Computed values

* BP3N6 [P63/m]: r2SCAN meta-GGA ρ_calc 2.87 g/cm^3, E_compound − E_competing phases 377 meV/atom, E_coh 4.74 eV/atom
* Zr2RuN2 [I4/mmm]: r2SCAN meta-GGA magnetic moment per atom 0.00 μB/atom
* Ba2CdP2 [Ibam], temperature: 300: Boltzmann equation in PET-MAD, on a structure that the potential relaxed and DFT didn't coherence fraction κC/κL at 300 K (MLIP, BTE) 12 %, fractional four-phonon scattering rate Γ4/Γ_tot of heat-carrying phonons at 300 K from the Boltzmann transport equation (BTE) using an ML interatomic potential 11 %, phonon mean free path at 50% cumulative lattice thermal conductivity at 300 K (BTE, machine-learning potential) 12.3 nm
* Mn2SnS3 [P-3m1]: r2SCAN+rVV10 effective mass of electrons 1.15 mₑ
* B2 TlBr, carriers: electrons: a model fitted to full electron-phonon transport (PBEsol, on bands fitted to HSE06's, with spin-orbit coupling) optimal orientation-averaged n-type S²σ from a model fitted to full e-ph matrix elements 2.1 μW/(cm K²)
* Y3CI3 [P21/m]: r2SCAN+rVV10 formation enthalpy -1.23 eV/atom
* CeThPt2Sn2 [P-4m2]: r2SCAN meta-GGA atomic volume 25.6 Å³/atom
* ZnAl2SiP4 [I-42m]: r2SCAN+rVV10 atomic volume 19.6 Å³/atom
* KAl(CN2)2 [I41/acd]: r2SCAN meta-GGA magnetic moment per atom 0.00 μB/atom
* Sb2Se2S [P21/m]: HSE06 hybrid DFT calculated electronic band gap 0.91 eV [experimental value: Sb2Se2S (alloy, Pnma): band gap 1.25 eV (nanostructure, optical absorption)]
* ThGeWO7 [R3m]: r2SCAN meta-GGA calculated electronic band gap 4.54 eV
* KZnSb [P63/mmc]: r2SCAN+rVV10 electron density-of-states effective mass 0.19 mₑ, electron effective mass in the lightest direction 0.07 mₑ, electron effective mass in the heaviest direction 1.19 mₑ, vertical energy gap from the conduction band edge to the next band up 0.04 eV, DOS effective mass md* for holes 0.88 mₑ, minimum eigenvalue of the hole effective-mass tensor 0.23 mₑ
* Li2AgFeF6 [R3]: r2SCAN+U calculated Eg (direct) 2.23 eV
* Ag2HgAl2Se5 [Cm]: HSE06 hybrid DFT calculated Eg (direct) 0.99 eV
* Pr2Os3Rh3B4 [P6/mmm]: r2SCAN+rVV10 atomic volume 13.5 Å³/atom
* LiYbGa4 [P-6m2]: r2SCAN meta-GGA ρ_calc 6.91 g/cm^3, E_compound − E_competing phases -40 meV/atom, E_coh 3.02 eV/atom, DOS at EF 0.62 per eV per atom